DFT results

r2SCAN+rVV10 predicts that the random-alloy phase of Bi2S1.5Se1.5 in Pnma, #62 has a mean atomic volume of 26.8 A^3/atom. r2SCAN+rVV10 gives Fe2Te in P-3m1 a mean atomic volume of 19.0 A^3/atom. r²SCAN predicts that a random alloy of In1.25Gd0.75O3 in Ia-3 has a mean atomic volume of 14.1 A^3/atom. r²SCAN gives CuGeO3 in R-3 a mean atomic volume of 17.0 A^3/atom. As measured, CuGeO3 (Pmma) has a volume of 11.98 Å³/atom (diffraction). r2SCAN+rVV10 gives the random-alloy phase of Pb0.733Cu0.267S in Fm-3m, #225 (remark: The cell didn't keep the structure that is given, since its atoms moved up to 1.3 Å from their sites, so its values are those of a distorted form) a mean atomic volume of 23.8 A^3/atom. r2SCAN+rVV10 gives HfTaSe4 in P2/m, #10 a mean atomic volume of 24.1 A^3/atom. r²SCAN predicts that the random-alloy phase of Ca4Ir0.5Pt0.5O6 in R-3c, #167 has a mean atomic volume of 12.8 A^3/atom. r²SCAN gives Cu6InO8 in Fm-3m, #225 a mean atomic volume of 12.7 A^3/atom. r2SCAN+rVV10 gives ramanite-(Cs) (CsB5O6(OH)4·2H2O) a mean atomic volume of 10.6 A^3/atom. As measured, CsB5O6(OH)4·2H2O (C2/c) has a volume of 11.28 Å³/atom (diffraction). r2SCAN+rVV10 gives HgTe in P3221 a mean atomic volume of 30.8 A^3/atom. As measured, HgTe (F-43m) has a volume of 34.01 Å³/atom (diffraction). r²SCAN predicts that CaCu in P21/m, #11 has a mean atomic volume of 23.6 A^3/atom. r2SCAN+rVV10 gives a random alloy of HfSe2.25S0.75 in P21/m a mean atomic volume of 22.9 A^3/atom. r2SCAN+rVV10 predicts that Sb16Se21S3 in P-1 has a mean atomic volume of 27.6 A^3/atom. r2SCAN+rVV10 gives the random-alloy phase of In0.892Al0.108P in F-43m, #216 a mean atomic volume of 24.9 A^3/atom. r²SCAN gives 3R-LaCuO2 a mean atomic volume of 18.1 A^3/atom. When LaCuO2 (R-3m) is measured, the volume is 18.10 Å³/atom (diffraction). r²SCAN gives the random-alloy phase of Hf0.25Sc0.75Ge2 in Cmcm, #63 a mean atomic volume of 18.2 A^3/atom.